Q: What does r²SCAN give for Li6OsN4 (space group P42/nmc) (no spin)?
A: The atomic volume is 9.7 Å³ per atom.

Q: What does r²SCAN give for Sn5Se6 (space group C2/m)?
A: The atomic volume is 27.6 Å³ per atom.

Task: estimate the r²SCAN result for Suzuki-type Na6MgCl8.
Answer: atomic volume 23.1 Å³ per atom

Task: estimate the r²SCAN result for Ba6PuO8 (space group Fm-3m).
Answer: atomic volume 21.5 Å³ per atom

Task: estimate the r²SCAN result for CaB2C6 (space group Cmmm).
Answer: atomic volume 11.5 Å³ per atom

Q: What does r²SCAN give for ZnCo2O3(O2) (space group C2/m)?
A: The atomic volume is 10.0 Å³ per atom.

As measured, Sr2NiWO6 (I4/m) has a volume of 12.22 Å³/atom (diffraction).
Q: What does r²SCAN give for double perovskite strontium nickel tungstate (space group I4/m)?
A: The atomic volume is 12.2 Å³ per atom.

As measured, LaGe (Cmcm) has a volume of 26.46 Å³/atom (diffraction).
Task: estimate the r²SCAN result for LaGe (lanthanum monogermanide) (space group Pnma).
Answer: atomic volume 27.0 Å³ per atom

As measured, Co2MnSi (Fm-3m) has a volume of 11.09 Å³/atom (diffraction).
Task: estimate the r²SCAN result for Co2MnSi (space group Imm2).
Answer: atomic volume 11.3 Å³ per atom

Q: What does r²SCAN give for NaAgS5 (space group P2/c)?
A: The atomic volume is 24.2 Å³ per atom.

Task: estimate the r²SCAN result for Tl2BaO2 (space group R-3m).
Answer: atomic volume 23.1 Å³ per atom

Q: What does r²SCAN+U give for Cu2CoSiO5 (space group C2/c)?
A: The atomic volume is 10.7 Å³ per atom.

Task: estimate the r²SCAN+rVV10 result for Cu2SiSe3 (space group Cc).
Answer: atomic volume 20.4 Å³ per atom

Task: estimate the r²SCAN result for Li4ScF7 (space group F-43m).
Answer: atomic volume 12.3 Å³ per atom

Q: What does r²SCAN give for Th3P4-type Th3As4?
A: The atomic volume is 25.2 Å³ per atom.

Q: What does r²SCAN+rVV10 give for Li2BaP2 (space group I4/mmm)?
A: The atomic volume is 19.7 Å³ per atom.

Q: What does r²SCAN give for Co2FeSi (space group Fm-3m)?
A: The atomic volume is 11.0 Å³ per atom.

Q: What does optB86b-vdW give for ZrCuSiAs (space group P4/nmm)?
A: The atomic volume is 16.1 Å³ per atom.

Experimentally, MnNbF6 (R-3) has a volume of 15.07 Å³/atom (4 K, diffraction).
Q: What does r²SCAN+U give for MnNbF6 (space group Fm-3m)?
A: The atomic volume is 17.1 Å³ per atom.

Experiment gives LiBeBO3 (P-1) a volume of 8.54 Å³/atom (293 K, diffraction).
Task: estimate the r²SCAN result for LiBeBO3 (space group P-1).
Answer: atomic volume 8.4 Å³ per atom

Q: What does r²SCAN+rVV10 give for TeSe5 (space group C2)?
A: The atomic volume is 27.9 Å³ per atom.

Task: estimate the r²SCAN result for Nb2AlC MAX phase.
Answer: atomic volume 14.6 Å³ per atom

Task: estimate the r²SCAN result for NbSbO5 (space group C2/c).
Answer: atomic volume 12.2 Å³ per atom

In experiments on Li2CdGeS4 (Pmn21), the volume is 21.10 Å³/atom (296 K, diffraction).
Task: estimate the r²SCAN+rVV10 result for Li2CdGeS4 (space group Pmn21).
Answer: atomic volume 21.0 Å³ per atom